DFT results

According to r2SCAN, In2Ga3AlSb6 (space group P3m1, trigonal) (+1% biaxial strain in the (0001) plane) has a cell volume per atom of 32 A^3/atom.
According to rSCAN, Al2PAs (space group Cm) has an E_f of -0.7 eV atom⁻¹.
At the PBEsol level, Ti2PtNiSi2 (space group Pmn21, orthorhombic) shows a longest Ni–neighbour distance in the first coordination sphere of 2.885 angstrom.
At the PET-OMat-S (machine-learned potential) level, PbCdSTe (space group R3m, rhombohedral) shows a lowest optical phonon frequency at Γ (imaginary shown as negative) of 53.68 cm⁻¹.
At the LDA level, Ni8Ge5Si3 (space group Pm, monoclinic) (+3% shear strain between [100] and [010]) shows a density of states N(E) averaged over approximately E_F ± 0.4 eV of 0.318 states/eV per atom.
At the PBEsol level, ScCrH2 (space group Pmmm, orthorhombic) (remark: doubtful) shows a largest atomic spin magnetic moment of 1.701 Bohr magnetons.
According to PBE+D3(BJ), TaW2ReSe8 (space group Pmm2) (+1.6% uniaxial strain along [001]) has a density of states N(E) averaged over approximately E_F ± 0.4 eV of 0.383 states/eV per atom, a largest atomic spin magnetic moment of 0.001 Bohr magnetons, an energy difference ΔE with respect to the unstrained lattice of 2.388 meV/atom and a uniaxial tensile stress (negative in compression) of 2.365 GPa.
At the PW91 level, Zr2CIn MAX phase (space group P63/mmc) shows a density of states N(E) averaged over approximately E_F ± 0.2 eV of 0.296 states/eV per atom.
According to PET-OMAD-S (machine-learned potential), ZrTa6C7 (space group R-3m) (at 4 GPa) has a cell volume per atom of 11 A^3/atom.
According to PBE, Nb7Ni6 mu phase (+3% biaxial strain in the (0001) plane) has an a-axis length of 5.075 angstrom, a lattice parameter c of 26.32 angstrom, a mass density of 8.508 g/cm3, a ⟨d_NN⟩ of 2.573 angstrom, a minimum distance from Nb to its nearest neighbors of 2.537 angstrom and a longest Nb–neighbour distance in the first coordination sphere of 3.216 angstrom.
At the PBE+D3(BJ) level, bismuth bromide (space group P21/c, monoclinic) shows an a-axis length of 6.851 angstrom, a cell parameter along the b axis of 12.39 angstrom, a lattice parameter c of 7.155 angstrom, a mass density of 5.224 g/cm3, a ⟨d_NN⟩ of 2.885 angstrom and a β (conventional cell) of 110.1 °. In experiments on it, a = 6.756, b = 9.848, c = 8.429 Å (diffraction, on the paper's own axes) and the density is 5720 kg/m³ (298 K).
According to vdW-DF-cx, Na2Hg2CS (space group P-6m2) has an E_f of 0.3 eV atom⁻¹.
At the HSE06@PBE level, InGa2P3 (space group I-4m2, tetragonal) (+1.5% biaxial strain in the (110) plane) shows a calculated direct band gap of 1.861 eV.
At the GFN1-xTB (tight binding) level, InGa6AlN8 (space group Pm, monoclinic) (+1% biaxial strain in the (010) plane) shows a cell volume per atom of 14 A^3/atom.
According to GFN1-xTB (tight binding), Mo4SeS7 (space group Cm, monoclinic) (+2.25% biaxial strain in the (001) plane, other dimensions held) (remark: doubtful: it relaxed to a cell whose proportions differ from the given one's by over 8%) has a m_e* of 0.80 m₀.
According to LDA, Sr2ZrO4 (space group I4/mmm) (on the lattice of Sr2IrO4) has a calculated direct band gap of 3.423 eV.